| formula | space group | measured | functional | cell volume per atom [Å³/atom] |
|---|---|---|---|---|
| LuNi<sub>2</sub>Ge<sub>3</sub> | I4/mmm, #139 | - | r2SCAN | 15.9 |
| Ag3PO4 | P-3m1 | Ag3PO4 (P-43n): volume 13.68 Å³/atom (diffraction) | r2SCAN | 13.8 |
| SrNi4O8 | R-3m | - | r2SCAN+U | 12.8 |
| ye'elimite (Ca<sub>4</sub>Al<sub>6</sub>O<sub>12</sub>(SO<sub>4</sub>)) | I-43m, #217 | Ca4Al6O12(SO4) (I23): volume 14.37 Å³/atom (diffraction) | r2SCAN | 13.9 |
| ordered Hg<sub>0.5</sub>Cd<sub>0.5</sub>O | C2/m, #12 | volume 15.04 Å³/atom (diffraction) | r2SCAN+rVV10 | 15.0 |
| Fe<sub>5</sub>Co<sub>3</sub> | Im-3m, #229 | - | PBEsol | 11.0 |
| BaGdSb | P4/nmm, #129 | - | r2SCAN | 36.5 |
| hexagonal Li<sub>2</sub>O<sub>2</sub> | P6<sub>3</sub>/mmc, #194 | volume 8.37 Å³/atom (diffraction) | HSE06 | 8.0 |
| Ba<sub>3</sub>NiO<sub>4</sub> | R-3, #148 | - | r2SCAN+U | 18.5 |
| vysotskite (PdS) | P4<sub>2</sub>/m, #84 | volume 17.07 Å³/atom (diffraction) | r2SCAN | 17.4 |
| ScSbTe | Pnma, #62 | - | r2SCAN+rVV10 | 25.2 |
| Fe<sub>4</sub>Ni<sub>3</sub> | I4/mmm, #139 | - | r2SCAN | 11.3 |
| Ti<sub>4</sub>NiBi<sub>2</sub> | I4/mcm, #140 | - | r2SCAN | 19.4 |
| Ca3LaCr2Ti2O12 | Pm | - | r2SCAN | 11.2 |
| ZrPdSn | P6<sub>3</sub>/mmc, #194 | ZrPdSn (F-43m): volume 21.05 Å³/atom (diffraction) | r2SCANh | 19.2 |
| Ca<sub>2</sub>NbO<sub>4</sub> | Pbam, #55 | - | r2SCANh | 12.8 |